DFT results

Formula	Symmetry	System	Functional	Remark	Result	lab value
Ir2PtAl3	P4/mmm	-	r2SCAN	-	density of states within about 0.4 eV of the Fermi level 0.203 states/eV per atom; shear modulus (Hill average) 101.9 GPa; Young's modulus (Hill average) 266.6 GPa; elastic constant C11 422.8 GPa; elastic constant C12 106.3 GPa; elastic constant C13 188.9 GPa	-
CdZn4Se4Te	Cm, no. 8	neutral vacancy on the Se sublattice (V_{Se}) (site 1 of 4), 30 atoms/cell	PBEsol	doubtful	net spin moment of the cell 0.444 μB; largest spin moment on one atom 0.031 μB	-
CaZrIr2Al	I-4m2, no. 119	-	LDA	doubtful: it includes the strain energy of another functional's geometry	formation energy -0.70 eV per atom	-
FeRh2Pt (100) surface	I-4m2, no. 119	t_film = 3.8 Å	vdW-DF2	-	magnetic moment 0.99 μB per atom	-
MoCo3Si5	P3m1	(11-20) surface, 7.5 Å film	PBEsol	-	surface energy 2.25 J/m²	-
TiFe2Rh	-	(110) film, about 8 Å thick	LDA	-	density of states within about 0.2 eV of the Fermi level 0.804 states/eV per atom; spin polarisation near the Fermi level -36.14 %; largest spin moment on one atom 2.705 μB	-
Sr2SnSb2 (100) surface	P4/mbm, no. 127	t_film = 4.1 Å	r2SCAN	-	calculated band gap 0.00 eV	-
Ga5P3As2 (010) surface	Cm, no. 8	t_film = 5.9 Å	HSE06	-	calculated band gap 0.97 eV	bulk GaAs0.4P0.6 (alloy, F-43m): band gap = 2.1 eV (300 K)
Cd2Hg4S3Se3	Cm	-	r2SCAN	-	lattice constant a 18.54 Å; lattice constant b 4.278 Å; lattice constant c 8.554 Å; β of the conventional cell 103.3 °	-
Bi4Si3O12 (bismuth orthosilicate)	I-43d, no. 220	-	N12	doubtful: it includes the strain energy of another functional's geometry	formation energy -2.11 eV per atom	-
BaSrFe2O6	P4/mmm	neutral Ba vacancy, 40-atom cell	HSEsol	doubtful	net spin moment of the cell 30 μB	-
Hf5CuSb3	P63/mcm, no. 193	neutral vacancy on the Hf sublattice (V_{Hf}) (7-fold site), 36 atoms/cell	PBEsol	-	density of states within about 0.4 eV of the Fermi level 0.576 states/eV per atom	-